Simulation summary

* β-TiAl₂O₅: r2SCANh electronic permittivity 3.68, lowest optical vibration at Γ 167 cm⁻¹, highest vibration at Γ, with the longitudinal shift 976 cm⁻¹
* NiAsO3 in P21/c, temperature: 300: Boltzmann equation in PBEsol (remark: without scattering by spins) mean lattice thermal conductivity at 300 K by the Boltzmann equation in PBEsol 1.72 W/(m K), lattice thermal conductivity in its worst direction at 300 K by the Boltzmann equation in PBEsol 1.45 W/(m K), ratio of the best direction's lattice thermal conductivity to the worst's at 300 K by the Boltzmann equation in PBEsol 1.39
* LiSn4Se5 in C2/m, spin-orbit: if heavy: Eliashberg theory (on r2SCAN's linear response, with PBEsol's spin-orbit correction) coherence length without defects in r2SCAN, with any correction for spin-orbit coupling 57 nm, spread of the superconducting gap over the Fermi surface in r2SCAN, with any correction for spin-orbit coupling 28 %, product of λ and the phonons' mean square energy in r2SCAN, with any correction for spin-orbit coupling 97 meV²
* TaCuO₃ in C2/m, no. 12: r2SCAN+U net moment 0.00 μB/atom
* Pd₁₃Te₂ in P1̄, no. 2: r²SCAN density 11.43 g/cm³, energy above competing phases 19 meV/atom, cohesive energy 4.00 eV/atom, states at Fermi level 0.65 per eV per atom
* SnCdAg₂Te₄(101) surface in I4̄, no. 82: r²SCAN surface energy 0.27 J/m2
* W₄Sr₇O₁₉ in C2/m, no. 12: a calculation of effective masses (r2SCAN on HSE06's structure, without spin-orbit coupling) density-of-states mass of the electrons 3.37 mₑ, density-of-states mass of the holes 9.99 mₑ, mean hole mass 12.08 mₑ, electrons' least distance to the next band, among the states near their edge 0.01 eV, electron mass in the lightest direction 0.52 mₑ, electron mass in the heaviest direction 16.86 mₑ
* Ba2ScO4 in I4/mmm: r2SCAN, with independent particles film's extinction coefficient k at 365 nm 0.00, film's refractive index n at 365 nm 1.83
* Ga₂Cu₂SeS₃ in C2, no. 5: r²SCAN lattice thermal conductivity in its best direction at 300 K by the Boltzmann equation in r2SCAN 10.15 W/(m K)
* CdIn2SiAs4 in I-42m, (102) surface: r2SCAN+rVV10 ionization energy 5.20 eV
* VY₃O₆ in Ia3̄, no. 206: r2SCAN+U density 5.00 g/cm³, energy above competing phases 96 meV/atom
* chalcopyrite MgSiAs₂: DD-r2SCANH with spin-orbit coupling calculated band gap 1.94 eV; vs measured: optical gap = 1.83 eV (at an unstated temperature)
* ScAlCO in P63mc: full matrix elements in PBEsol, on HSE06's bands electron mobility from full matrix elements 98 cm²/(V s)
* GaZr₃C₄ in Pm3̄m, no. 221: r2SCAN, for the best-conducting or the mean polarisation (remark: above a zero of ε1 at 1.78 eV that is too damped to count) energy of the lowest plasmon for the best-conducting or the mean polarisation 18.55 eV
* MnCu3 in Pm-3m: r2SCAN+DMFT at 600 K with a fixed double counting resistivity's change with a tenth of the assumed scattering rate 13 %, paramagnet's power factor at 600 K by DMFT 21.2 μW/(cm K²), paramagnet's electronic thermal conductivity at 600 K by DMFT 17.2 W/(m K)
* Pd₅Rh₄(411) surface in I4/mmm, no. 139: r²SCAN work function 4.97 eV